HSE06 predicts that SnNaBr3 (space group Cmc21) has a theoretical minimum direct band gap of 3.197 eV.
HSE06 predicts that AlB3N4 (space group P-43m) has a theoretical minimum direct band gap of 4.967 eV.
PBE0 gives Ca2BaSeO6 (space group R-3) ((0001)-plane biaxial strain: +2%, cell clamped out of plane) a theoretical minimum direct band gap of 5.425 eV, an E_strain of 9.004 meV atom⁻¹ and a mean in-plane stress (negative in compression) of 4.817 GPa.
sX-LDA predicts that AlIrOsHf (space group F-43m) has a theoretical minimum direct band gap of 0.325 eV.
PBEsol gives Cd4Ba2P2SbAs (space group I4mm) (remark: doubtful: the gap is so narrow that the bands may be crossed or inverted) a theoretical minimum direct band gap of 0.195 eV.
SCAN0 predicts that CdAs2O6 (space group P-31m) has a theoretical minimum direct band gap of 5.643 eV.
revM11 predicts that AuCa2As (space group Fm-3m) (fixed Ca2AuSb cell) has a theoretical minimum direct band gap of 3.693 eV.
As measured, CdTe (wurtzite, P63mc) has a band gap of 1.53 eV (nanostructure, micro-photoluminescence). AM05 predicts that wurtzite CdTe (space group P63mc) has a theoretical minimum direct band gap of 0.743 eV.
In the lab, AgGa0.5In0.5Te2 (alloy, I-42d) shows a band gap of 1.14 eV (film, optical absorption). TASK predicts that GaInAg2Te4 (space group I-42m) has a theoretical minimum direct band gap of 0.579 eV.
evGW@r²SCAN gives ZrMg6O8 (space group Fm-3m) a theoretical minimum direct band gap of 7.837 eV.
WC gives RbHgScF6 (space group P312) a theoretical minimum direct band gap of 3.410 eV.
PBEsol0 predicts that SnZn2GeAs4 (space group I-4) has a theoretical minimum direct band gap of 1.575 eV.